DFT results

formula	space group	case	theory	remark	result	experiment
cinnabar HgTe	-	-	r2SCAN+D4	-	average volume per atom 31 Å^3/atom	HgTe (F-43m): volume = 34.01 Å³/atom (diffraction)
Pr2O3	R-3c	-	HSE	4f levels left out	calculated minimum vertical gap between the valence and conduction bands 5.50 eV	-
tetragonal TiGe₂	I4/mmm	-	r²SCAN	-	magnetic moment 0.0 μ_B/atom	-
rhombohedral Rb₃Ag₃Bi₂	R3̄m	-	r2SCAN+rVV10	-	theoretical density 6.13 g/cm3; decomposition energy ΔEd (compound minus competing phases) 8 meV atom⁻¹; atomization energy per atom 2.44 eV per atom	-
tetragonal Ba₂GdTaO₆	-	-	r²SCAN	-	theoretical density 7.66 g/cm3; decomposition energy ΔEd (compound minus competing phases) -71 meV atom⁻¹; atomization energy per atom 6.74 eV per atom	-
chalcopyrite ZnSiAs2	I-42d	-	r²SCAN	-	B0 77 GPa	-
tetragonal Sr₂MnO₄F₂·H₂O	P4̄2₁m	-	r2SCAN+U	-	calculated minimum vertical gap between the valence and conduction bands 0.66 eV	-
monoclinic KFeBO₄	P2₁/c	-	r2SCAN+U	-	calculated minimum vertical gap between the valence and conduction bands 2.64 eV	-
B-phase VO₂	-	-	r²SCAN	-	heat of formation -2.6 eV per atom	VO2 (II): formation enthalpy = -721 kJ/mol (298 K)
trigonal ZnHfN₂	P3m1	start: r²SCAN	GW (G0W0 from r2SCAN)	-	calculated VBM–CBM gap 3.4 eV	-
cubic Ba₂AgFeO₆	Fm3̄m	-	r2SCAN+U	-	magnetic moment 0.0 μ_B/atom	-
orthorhombic RbPtH	Cmcm	-	r²SCAN	-	calculated VBM–CBM gap 0.6 eV	-
CaF2-type CoSi₂	-	-	GGA-PBE	-	average volume per atom 13 Å^3/atom	volume = 12.87 Å³/atom (diffraction)
orthorhombic LuPdAl₂	Cmcm	-	r²SCAN	-	theoretical density 7.67 g/cm3; atomization energy per atom 4.73 eV per atom; DOS at the Fermi level 0.386 per eV per atom	-
La6Mn4P4O7	R-3m	-	r²SCAN	-	max. atomic moment 3.84 μ_B; saturation magnetisation μ_0M_s 0.00 T; FM stabilisation energy against the most favourable competing order -378 meV per magnetic atom	-
rhombohedral Ca₂NBr	R3̄m	-	HSE06, on r2SCAN's cells	-	dE_g/dP (HSE06) -24.8 meV per GPa; dE_g/d(ln V) (HSE06) 1.51 eV	-